DFT results

Ca₂SeO (space group P4/mmm); DFT-PBEsol; bulk modulus 66 GPa
MoTiN (space group I4₁md); DFT-PBEsol; bulk modulus 195 GPa
rhombohedral Al4C3 (space group R-3m), at 20 GPa; PET-OMAD-S (machine-learned potential); bulk modulus 236 GPa [lab value: Al4C3 (R-3m) at ambient pressure: bulk modulus 233 GPa]
Na5LiS3 (space group Imm2); DFT-PBEsol; bulk modulus 31 GPa
TiSiC₂ (space group P4̄m2); DFT-PBEsol; bulk modulus 189 GPa
Al₄Sr (space group Fmmm); DFT-PBEsol; bulk modulus 57 GPa
ordered Mg₀.₅Zn₀.₅O (space group P4/mmm); DFT-PBEsol; bulk modulus 174 GPa
ordered In₀.₅Al₀.₅N (space group R3̄m); DFT-PBEsol; bulk modulus 215 GPa
rock-salt CsCl (space group Fm-3m); DFT-PBEsol; bulk modulus 15 GPa [lab value: CsCl (CsCl type, Pm-3m): bulk modulus 18.09 GPa (single crystal, 298 K, adiabatic, ultrasonic pulse)]
δ-CuTi; DFT-PBEsol; bulk modulus 140 GPa
Cd₂CaSb₂ (space group P3̄m1); PET-OMAD-S (machine-learned potential); bulk modulus 44 GPa
rock-salt sodium fluoride; DFT-PBEsol; bulk modulus 49 GPa [lab value: bulk modulus 46.4 GPa (villiaumite, static compression)]
zinc-blende BP (space group F-43m), +1% uniaxial strain along [111]; DFT-PBEsol; bulk modulus 164 GPa [lab value: unstrained BP (cubic zinc-blende, F-43m): bulk modulus 179 GPa (single crystal, 300 K, single-crystal synchrotron XRD in diamond anvil cell)]
CdPb₂Te₃ (space group P3̄m1); WC; bulk modulus 48 GPa
zinc-blende mercury(II) selenide; DFT-PBEsol; bulk modulus 51 GPa [lab value: bulk modulus 48.3 GPa]
HfCu2Al (space group Fm-3m), on the lattice of TiCu2Al; DFT (LDA); bulk modulus 237 GPa
ordered Mg₀.₅Cd₀.₅S (space group P3m1); DFT-PBEsol; bulk modulus 60 GPa
lithium metaborate (space group I4̄2d), under biaxial strain of -0.75% in the (001) plane; DFT-PBEsol; bulk modulus 171 GPa
L12 In₃Y; DFT-PBEsol; bulk modulus 63 GPa
ZnBeS₂ (space group P4̄m2), under uniaxial strain of -1.2% in the [001] direction; DFT-PBEsol; bulk modulus 90 GPa
CuAu-ordered GaP₀.₅As₀.₅ (space group P4̄m2); DFT-PBEsol; bulk modulus 77 GPa
Zn2TeSe (space group P-4m2); DFT-PBEsol; bulk modulus 56 GPa
cubic boron monoarsenide, P = 12 GPa; PET-OMAD-S (machine-learned potential); bulk modulus 182 GPa [lab value: BAs (cubic, F-43m) at ambient pressure: bulk modulus 142 GPa (single crystal)]
MgGeO2 (space group R-3m); DFT-PBEsol; bulk modulus 137 GPa
AlCu₂Ti (space group P4mm); DFT-r2SCAN; bulk modulus 139 GPa
CaTl (space group R-3m); PET-OMAD-S (machine-learned potential); bulk modulus 35 GPa
CdCS₃ (space group R3̄c); SevenNet-l3i5 (machine-learned potential); bulk modulus 47 GPa
BeK₄Sb₂ (space group R3̄m); DFT-PBEsol; bulk modulus 14 GPa
MoGeSi (space group Fdd2); PET-OMat-S (machine-learned potential); bulk modulus 170 GPa
AgMo₃ (space group Pm3̄m); DFT-r2SCAN; bulk modulus 236 GPa
3C-carborundum (space group F4̄3m), under biaxial strain of +3% in the (110) plane; DFT-PBEsol; bulk modulus 180 GPa [lab value: unstrained SiC (cubic, F-43m): bulk modulus 210 GPa (polycrystal, 293 K)]
Ta2WN3 (space group P-62m); MACE-MPA-0 (machine-learned potential); bulk modulus 352 GPa